Calculated properties

1. monoclinic ordered SnS1.25Se0.5Te0.25 [Cm, #8]: PET-MAD-S 1.6 (machine-learned potential) G_Hill 23.20 GPa, E_Hill 58.93 GPa, Voigt-Reuss-Hill Poisson ratio ν_VRH 0.270, longitudinal wave velocity of the polycrystalline aggregate 3.861 km s⁻¹, polycrystalline transverse sound velocity 2.168 km s⁻¹, θ_D^el 243.1 K
2. trigonal ordered In0.5Ga0.5Sb [P3m1, #156]: WC (remark: doubtful) G_Hill 22.31 GPa, E_Hill 57.53 GPa, elastic modulus C11 75.46 GPa, elastic modulus C12 33.44 GPa, elastic modulus C13 24.37 GPa, elastic modulus C33 94.91 GPa
3. trigonal In2AlP2As [P3m1, #156]: PET-OMat-S (machine-learned potential) G_Hill 31.59 GPa, E_Hill 80.69 GPa, elastic modulus C11 106.4 GPa, elastic modulus C12 39.44 GPa, elastic modulus C13 32.73 GPa, elastic modulus C33 121.1 GPa
4. tetragonal ordered Sn0.25Ge0.75Se2 [P-4, #81]: PET-MAD-S 1.6 (machine-learned potential) G_Hill 12.19 GPa, E_Hill 30.26 GPa, elastic modulus C11 33.16 GPa, elastic modulus C12 2.84 GPa, elastic modulus C13 20.99 GPa, elastic modulus C33 38.30 GPa
5. trigonal In3AlGa2P6 [P31m, #157]: PET-OMAD-S (machine-learned potential) G_Hill 34.48 GPa, E_Hill 88.95 GPa, elastic modulus C11 116.7 GPa, elastic modulus C12 51.15 GPa, elastic modulus C13 38.10 GPa, elastic modulus C33 148.7 GPa
6. Ga5Al2PAs6 [R3m]: SevenNet-0 (machine-learned potential) G_Hill 29.17 GPa, E_Hill 75.99 GPa, elastic modulus C11 107.2 GPa, elastic modulus C12 45.20 GPa, elastic modulus C13 40.71 GPa, elastic modulus C33 110.1 GPa
7. tetragonal TiAlCu2 [P4mm, #99]: EAM (force field) (remark: doubtful: it relaxed to a cell whose proportions differ from the given one's by over 8%) G_Hill 25.43 GPa, E_Hill 69.45 GPa, elastic modulus C11 115.8 GPa, elastic modulus C12 66.56 GPa, elastic modulus C13 82.83 GPa, elastic modulus C33 86.26 GPa
8. monoclinic Ag5CuSn2 [Pm, #6]: PET-MAD-S 1.6 (machine-learned potential) G_Hill 21.52 GPa, E_Hill 59.42 GPa
9. tetragonal NaMnVF6 [P42nm, #102]: MACE-MPA-0 (machine-learned potential) G_Hill 27.52 GPa, E_Hill 72.60 GPa, elastic modulus C11 85.21 GPa, elastic modulus C12 57.43 GPa, elastic modulus C13 47.73 GPa, elastic modulus C33 132.1 GPa
10. trigonal InBNAs [P3m1, #156]: DFT-PBE G_Hill 62.34 GPa, E_Hill 157.1 GPa, elastic modulus C11 205.8 GPa, elastic modulus C12 61.85 GPa, elastic modulus C13 40.58 GPa, elastic modulus C33 289.6 GPa
11. tetragonal B2NAs [P-4m2, #115]: DFT-PBEsol G_Hill 173.3 GPa, E_Hill 406.3 GPa, elastic modulus C11 437.5 GPa, elastic modulus C12 56.24 GPa, elastic modulus C13 106.8 GPa, elastic modulus C33 446.0 GPa
12. monoclinic InBAlN3 [P21, #4]: PET-OMat-S+D3(BJ) (machine-learned potential) G_Hill 128.9 GPa, E_Hill 322.2 GPa, Voigt-Reuss-Hill Poisson ratio ν_VRH 0.250, longitudinal wave velocity of the polycrystalline aggregate 8.438 km s⁻¹, polycrystalline transverse sound velocity 4.872 km s⁻¹, θ_D^el 749.5 K
13. rhombohedral ordered Ge0.7Si0.3 [R3m, #160]: PET-OMat-S (machine-learned potential) G_Hill 48.78 GPa, E_Hill 117.2 GPa
14. monoclinic ZrSi5Ge5C [Cm, #8]: PET-OMAD-S (machine-learned potential) G_Hill 31.90 GPa, E_Hill 85.19 GPa, Voigt-Reuss-Hill Poisson ratio ν_VRH 0.336, longitudinal wave velocity of the polycrystalline aggregate 5.548 km s⁻¹, polycrystalline transverse sound velocity 2.761 km s⁻¹, θ_D^el 339.4 K
15. B1 PbSe: r2SCAN+rVV10 G_Hill 31.23 GPa, E_Hill 79.06 GPa, elastic modulus C11 142.9 GPa, elastic modulus C12 12.85 GPa, elastic modulus C44 18.19 GPa [lab value: shear modulus 26.2 GPa (isotropic average of measured elastic constants), Young's modulus 65.2 GPa (300 K, ultrasonic pulse-echo), C11 123.7 GPa (rock salt, 298 K), C12 19.3 GPa (300 K), C44 16.42 GPa (rock salt, 195.8 K)]
16. tetragonal Fe4Co3Pt [P4/mmm, #123]: EAM (force field) (remark: doubtful: it relaxed to a cell whose proportions differ from the given one's by over 8%) G_Hill 77.96 GPa, E_Hill 208.9 GPa, elastic modulus C11 365.3 GPa, elastic modulus C12 95.09 GPa, elastic modulus C13 194.4 GPa, elastic modulus C33 259.8 GPa
17. trigonal Sc3GaAs4 [P3m1, #156]: DFT (r2SCAN) G_Hill 13.59 GPa, E_Hill 37.90 GPa, elastic modulus C11 87.49 GPa, elastic modulus C12 77.93 GPa, elastic modulus C13 30.81 GPa, elastic modulus C33 92.20 GPa
18. tetragonal FeMn2Ni3 [P4mm, #99]: MACE-MPA-0 (machine-learned potential) G_Hill 84.69 GPa, E_Hill 209.8 GPa, elastic modulus C11 264.4 GPa, elastic modulus C12 15.14 GPa, elastic modulus C13 107.4 GPa, elastic modulus C33 224.1 GPa
19. cubic BaTiO3 [Pm-3m], at 4 GPa, started as Imma: DFT (r2SCAN) G_Hill 126.6 GPa, E_Hill 313.2 GPa, elastic modulus C11 346.8 GPa, elastic modulus C12 124.4 GPa, elastic modulus C44 138.0 GPa, enthalpy with the Pm-3m phase taken as zero -0.15 meV/atom [lab value: BaTiO3 (P4mm) at ambient pressure: shear modulus 38 GPa (ceramic, 298 K, about 99% dense, ultrasonic); BaTiO3 (cubic, Pm-3m) at ambient pressure: Young's modulus 120 GPa (ceramic, above Tc), C11 214 GPa, C12 140 GPa, C44 108 GPa (single crystal, paraelectric phase)]
20. rhombohedral Ta2Ru2Ni3Si8 [R3m, #160]: MACE-MPA-0 (machine-learned potential) G_Hill 33.96 GPa, E_Hill 95.38 GPa, elastic modulus C11 194.4 GPa, elastic modulus C12 127.0 GPa, elastic modulus C13 161.2 GPa, elastic modulus C33 254.9 GPa
21. cubic RbCuF3: PET-OMat-S (machine-learned potential) G_Hill 32.18 GPa, E_Hill 83.62 GPa, elastic modulus C11 105.2 GPa, elastic modulus C12 51.59 GPa, elastic modulus C44 36.37 GPa
22. tetragonal PbMgSSe [P4/mmm, #123]: PET-OMat-S (machine-learned potential) G_Hill 31.26 GPa, E_Hill 78.55 GPa, elastic modulus C11 88.52 GPa, elastic modulus C12 49.79 GPa, elastic modulus C13 18.55 GPa, elastic modulus C33 133.7 GPa
23. cubic SrHfO3 [Pm-3m, #221], at 4.5 GPa: DFT (r2SCAN) G_Hill 112.8 GPa, E_Hill 283.4 GPa, elastic modulus C12 86.85 GPa, elastic modulus C44 89.03 GPa, polycrystalline transverse sound velocity 3.839 km s⁻¹ [lab value: SrHfO3 (orthorhombic perovskite, Pnma) at ambient pressure: shear modulus 87.9 GPa (ceramic, 298 K, 91% dense, ultrasonic pulse-echo), Young's modulus 220 GPa (ceramic, 298 K, 91% dense, ultrasonic pulse-echo), transverse speed of sound 3531 m/s (ceramic, 298 K, 91% dense, ultrasonic pulse-echo)]
24. MgSiN2 [P3m1]: SevenNet-l3i5 (machine-learned potential) G_Hill 66.88 GPa, E_Hill 176.1 GPa, elastic modulus C11 292.1 GPa, elastic modulus C12 145.1 GPa, elastic modulus C13 76.87 GPa, elastic modulus C33 271.3 GPa [lab value: MgSiN2 (Pna21): shear modulus 113 GPa (powder), Young's modulus 281 GPa (powder)]
25. InGa5As3Bi3 [P3m1]: PET-OMat-S+D3(BJ) (machine-learned potential) G_Hill 22.64 GPa, E_Hill 58.83 GPa, elastic modulus C11 80.64 GPa, elastic modulus C12 39.20 GPa, elastic modulus C13 25.83 GPa, elastic modulus C33 96.49 GPa
26. monoclinic ordered W0.75Mo0.25O3 [Cm, #8]: CHGNet 0.3.0 (machine-learned potential) G_Hill 45.05 GPa, E_Hill 122.3 GPa, Voigt-Reuss-Hill Poisson ratio ν_VRH 0.357, longitudinal wave velocity of the polycrystalline aggregate 5.812 km s⁻¹, polycrystalline transverse sound velocity 2.739 km s⁻¹, θ_D^el 376.3 K
27. trigonal TaMoN2 [P-3m1, #164]: MACE-MPA-0 (machine-learned potential) G_Hill 160.9 GPa, E_Hill 422.6 GPa, elastic modulus C11 587.2 GPa, elastic modulus C12 272.2 GPa, elastic modulus C13 244.7 GPa, elastic modulus C33 710.9 GPa
28. orthorhombic Ru5CoSi2Ge [Amm2, #38]: PET-OMat-S (machine-learned potential) G_Hill 87.85 GPa, E_Hill 233.9 GPa
29. rock-salt ZnTe [Fm-3m, #225]: MACE-MPA-0 (machine-learned potential) G_Hill 22.20 GPa, E_Hill 57.58 GPa, elastic modulus C11 80.14 GPa, elastic modulus C12 30.82 GPa, elastic modulus C44 20.69 GPa, Voigt-Reuss-Hill Poisson ratio ν_VRH 0.297 [lab value: ZnTe (F-43m): shear modulus 23.5 GPa, Young's modulus 61.1 GPa, Poisson's ratio 0.31]
30. wurtzite GaSb [P63mc, #186]: DFT-PBE G_Hill 28.22 GPa, E_Hill 70.04 GPa, relative energy vs. the sphalerite-type polymorph 10.90 meV/atom [lab value: GaSb (F-43m): shear modulus 34.2 GPa (isotropic average of measured elastic constants); GaSb (cubic, F-43m): Young's modulus 76 GPa (298 K)]
31. rhombohedral PdCo3 [R-3m, #166]: EAM (force field) G_Hill 59.46 GPa, E_Hill 160.4 GPa, elastic modulus C11 275.9 GPa, elastic modulus C12 135.3 GPa, elastic modulus C13 117.8 GPa, elastic modulus C33 297.8 GPa
32. rhombohedral LiBiTe2 [R-3m, #166]: DFT-PBE G_Hill 17.55 GPa, E_Hill 44.08 GPa, elastic modulus C11 59.56 GPa, elastic modulus C12 18.61 GPa, elastic modulus C13 17.99 GPa